Computed values

Formula	Symmetry	Case	Functional	Result	lab value
wurtz-stannite MgCu₂SiSe₄	-	antimony-for-selenium substitution (site 1 of 3), 1 in 16	r²SCAN	cell length a 7.922 Å; cell parameter along the b axis 6.874 Å; lattice constant c 6.559 Å; doped-site bond distance d_avg, averaged over the 4 nearest neighbours 2.581 Å; relative change in volume per atom 1.641 %	-
Pt₄Zn₃Al	Fmmm, orthorhombic	-	r²SCAN	cell length a 5.691 Å; cell parameter along the b axis 5.694 Å; lattice constant c 14.00 Å; volumetric mass density 14.69 g/cc; ⟨dNN⟩ 2.650 Å; Zn–neighbour distance averaged over the 12 closest atoms 2.733 Å	-
Hf₂Pt₂AlSb	Fdd2, orthorhombic	tantalum-for-hafnium substitution, 1 in 8	r²SCAN	cell length a 8.839 Å; cell parameter along the b axis 8.845 Å; lattice constant c 12.51 Å; doped-site bond distance d_avg, averaged over the 10 nearest neighbours 2.939 Å; relative change in volume per atom -0.607 %	-
As₅Te₇I	P1, triclinic	-	rev-vdW-DF2	cell length a 4.039 Å; cell parameter along the b axis 7.444 Å; lattice constant c 13.69 Å	-
palmierite-type strontium orthovanadate	-	-	HSE	cell length a 5.642 Å; lattice constant c 20.06 Å; volumetric mass density 4.438 g/cc; ⟨dNN⟩ 1.878 Å; Sr–neighbour distance averaged over the 6 closest atoms 2.650 Å	a = 5.622, c = 20.115 Å (trigonal R-3m, 300 K, powder XRD)
geikielite (magnesium titanium trioxide)	-	iridium-for-titanium substitution, 1 in 8	r²SCAN	cell length a 5.059 Å; lattice constant c 13.91 Å; doped-site bond distance d_avg, averaged over the 6 nearest neighbours 2.028 Å; relative change in volume per atom 0.533 %	-
Zn₆SSe₂Te₃	Cm, monoclinic	antimony-for-selenium substitution (site 2 of 2), 1 in 4	r²SCAN	cell length a 21.80 Å; cell parameter along the b axis 4.169 Å; lattice constant c 7.122 Å; doped-site bond distance d_avg, averaged over the 4 nearest neighbours 2.599 Å; relative change in volume per atom 1.481 %	-
1T-platinum disulphide	P3̄m1, trigonal	-	r2SCAN+rVV10	cell length a 3.551 Å	a = 3.543, c = 5.039 Å (Cd(OH)2 type, 293 K, X-ray powder diffraction)
NbMoPd₄	Pmmm, orthorhombic	-	r²SCAN	cell length a 2.785 Å; cell parameter along the b axis 3.940 Å; lattice constant c 8.323 Å; volumetric mass density 11.18 g/cc; ⟨dNN⟩ 2.748 Å; shortest interatomic contact 2.715 Å	-
Ge₅Si	R32, rhombohedral	tin-for-silicon substitution, 1 in 8	r²SCAN	cell length a 6.893 Å; lattice constant c 19.74 Å; doped-site bond distance d_avg, averaged over the 4 nearest neighbours 2.582 Å; relative change in volume per atom 1.306 %	-
palladium triphosphide	Im3̄, cubic	selenium-for-phosphorus substitution, 1 in 24	r²SCAN	cell length a 8.220 Å; doped-site bond distance d_avg, averaged over the 4 nearest neighbours 2.459 Å; relative change in volume per atom 1.466 %	-
Li2CuAs	P-3m1	-	r²SCAN	cell length a 4.155 Å; lattice constant c 7.921 Å	-